Simulation summary

## NbFe2 in Fd-3m
r2SCAN meta-GGA results
volume: 13.7 Å³/atom

## CdHf2O5 in Cc
r2SCAN meta-GGA results
volume: 13.1 Å³/atom

## MnCu2 in Cmme
r2SCAN meta-GGA results
volume: 12.5 Å³/atom

## LaSbSe in C2/m
r2SCAN+rVV10 results
volume: 27.9 Å³/atom

## (KrF2)2·HF in Cm
r2SCAN+rVV10 results
volume: 15.5 Å³/atom

## AuGa3O6 in Pmc21
r2SCAN meta-GGA results
volume: 13.3 Å³/atom

## VO(NO3)2 in I4/mcm
r2SCAN+U+rVV10 results
volume: 13.2 Å³/atom

## KNaNdTaO5 in P4/nmm
r2SCANh results
volume: 15.0 Å³/atom

## Mg2Ta2O5 in P-1
r2SCAN meta-GGA results
volume: 11.2 Å³/atom

## TiGeMoO6 in Pc
HSE06 hybrid DFT results
volume: 10.2 Å³/atom

## CuMgCoO3 in P21/m
r2SCAN+U results
volume: 9.7 Å³/atom

## S in R-3
rev-vdW-DF2 results
volume: 25.5 Å³/atom
expt.: S (Fddd): volume 25.76 Å³/atom (298 K, diffraction)